Simulation summary

Q: What does DFT-r2SCAN give for MoVCa2N4 (P63/mmc)?
A: The bulk modulus K is 218 GPa.

Task: estimate the r2SCAN+U result for CuFeO2 (Pc).
Answer: volume per atom 13.8 Å³/atom
Experimentally, CuFeO2 (R-3m) has a volume of 11.41 Å³/atom (diffraction).

Task: estimate the PBEsol+DMFT at 600 K, paramagnetic result for CoGeS3 (Cc) (double counting: following, bands: pbesol, kelvin: 600).
Answer: paramagnetic DFT+DMFT gap 1.8 eV, largest long-time local moment (z component, paramagnetic DMFT) 2.73 μ_B and largest equal-time local moment ⟨m_z²⟩^(1/2) from dynamical mean-field theory (DMFT) 2.79 μ_B

Task: estimate the DFT-r2SCAN result for the (201) facet of GaCoMn4 (P42/mmc).
Answer: workfunction 3.98 eV

Task: estimate the r2SCAN+rVV10 result for Sn2SbO6 (C2/c).
Answer: heat of formation -1.74 eV atom⁻¹

Q: What does DFT-r2SCAN give for Ir2CaO5 (Pm)?
A: The volume per atom is 11.3 Å³/atom.

Task: estimate the r2SCAN+rVV10 result for GaHfSbO6 (P321).
Answer: calculated VBM–CBM gap 3.37 eV

Task: estimate the DFT-r2SCAN result for CdTi2HfC2 (P63/mmc).
Answer: volume per atom 14.3 Å³/atom

Task: estimate the r2SCAN+U result for FeBiO4 (P2/c).
Answer: net magnetization 0.00 μ_B/atom

Q: What does DFT-r2SCAN give for NbGaO3 (P21/c)?
A: The volume per atom is 13.2 Å³/atom.

Q: What does DFT-r2SCAN give for Ir2FeMn5 (P4/mmm)?
A: The calculated VBM–CBM gap is 0.00 eV.

Q: What does RPBE give for AgZr2B3 (R-3m) (compare: mixture)?
A: The GGA-RPBE atomic volume is 13.11 Å³/atom and the RPBE formation energy is -0.736 eV atom⁻¹.

Task: estimate the r2SCAN+rVV10 result for GeS4 (P21).
Answer: volume per atom 26.6 Å³/atom

Q: What does DFT-HSE06 give for HfGeO4 (I41/a)?
A: The calculated minimum direct energy gap is 6.36 eV.

Q: What does r2SCAN+U give for CaSmNiFeO6 (P21) (remark: 4f moments left out)?
A: The maximum on-site magnetic moment is 3.12 μ_B, the magnetisation μ0M is 0.54 T and the energy of the lowest non-ferromagnetic order relative to the ferromagnetic state is 20 meV per magnetic atom.

Task: estimate the r2SCAN+rVV10 result for Rb3SbTe4 (Pnma).
Answer: bulk modulus K 13 GPa

Task: estimate the PBEsol+DMFT at 600 K with a fixed double counting result for VSc2N3 (Immm) (double counting: fixed, bands: pbesol, kelvin: 600).
Answer: magnetic-ion character at the poorer band edge in DMFT, set to 0 if gapless or if a wide band determines the gap 0.00 %

Task: estimate the DFT-r2SCAN result for WCrCoCaSe6 (P1) (remark: the magnetic order is undecided).
Answer: maximum on-site magnetic moment 2.83 μ_B, magnetisation μ0M 0.05 T and energy of the lowest non-ferromagnetic order relative to the ferromagnetic state -16 meV per magnetic atom

Q: What does DFT-r2SCAN give for TiVF6 (Fm-3m)?
A: The bulk modulus K is 101 GPa.

Q: What does r2SCAN+U give for brownmillerite Fe2Ca2O5?
A: The D_calc is 4.03 g/cm³ and the decomposition energy (negative if stable) is -15 meV per atom.
Experiment gives it a density of 4026 kg/m³, or 4.026 g/cm³ (orthorhombic, X-ray density).

Task: estimate the DFT-r2SCAN result for Rh2S3 (R-3c).
Answer: volume per atom 16.3 Å³/atom
In the lab, Rh2S3 (Pbcn) shows a volume of 15.54 Å³/atom (diffraction).

Q: What does DFT-PBEsol give for CrV3Zr4As4 (Pm) (remark: the magnetic order is undecided)?
A: The maximum on-site magnetic moment is 0.88 μ_B, the magnetisation μ0M is 0.04 T, the magnitude of the spin polarization at the Fermi level is 12 % and the energy of the lowest non-ferromagnetic order relative to the ferromagnetic state is 3 meV per magnetic atom.

Task: estimate the DFT-HSE06 result for CuSr4O5 (Cmcm).
Answer: volume per atom 16.1 Å³/atom

Task: estimate the DFT-r2SCAN result for Al4NiCe (Cmcm).
Answer: maximum on-site magnetic moment 0.79 μ_B, magnetisation μ0M 0.00 T, magnitude of the spin polarization at the Fermi level 0.00 % and energy of the lowest non-ferromagnetic order relative to the ferromagnetic state -12 meV per magnetic atom